[HSE12s] InSe [No. 221], same cell size and shape as InTe: calculated band gap = 0.00 eV; vs measured: unstrained InSe (phase not stated): band gap 1.3 eV (298 K, direct, bulk)
[evGW0@r2SCAN] S3SeSn4 [No. 2]: calculated band gap = 0.57 eV; vs measured: SnS0.75Se0.25 (alloy, orthorhombic, Pnma): smallest direct gap 1.2 eV (film, UV-Vis transmission)
[HSE06] Ag3Cd [No. 63]: calculated band gap = 0.00 eV
[HSE06] AsBCaO5 [No. 152]: calculated band gap = 5.26 eV
[LDA] Ba2HgSe2F2 [P-4m2]: calculated band gap = 1.07 eV
[HSE06] HgZn3STe3 [R3m], +0.75% biaxial strain in the (0001) plane: calculated band gap = 0.59 eV
[r²SCAN] H2LuO2S2Y [No. 6], (001) in-plane biaxial strain of +1.2%: calculated band gap = 3.12 eV
[HISS] TlErS2 [P63/mmc]: calculated band gap = 0.00 eV
[HSE06] Ag2HfRb2Te4 [No. 12], (001) in-plane biaxial strain of +1%: calculated band gap = 0.53 eV
[WC] ClLi6PSe5 [No. 216]: calculated band gap = 0.86 eV
[r2SCAN+D3(BJ)] Hf3S2SeTe3 [No. 146] (remark: doubtful: the gap is so narrow that the bands may be crossed or inverted): calculated band gap = 0.06 eV
[SCAN] Sn3PbTe4 [Pm-3m], at 6 GPa: calculated band gap = 0.00 eV
[HSE06] MgCd4Zn3Te8 [P3m1]: calculated band gap = 1.61 eV
[MS-PBEl] CuNiRh8 [No. 123]: calculated band gap = 0.00 eV
[PBEsol] HfO6Sr2Zr [No. 14]: calculated band gap = 3.93 eV
[optB88-vdW] Mn3Fe3Pt2Ni2 [P4mm]: calculated band gap = 0.00 eV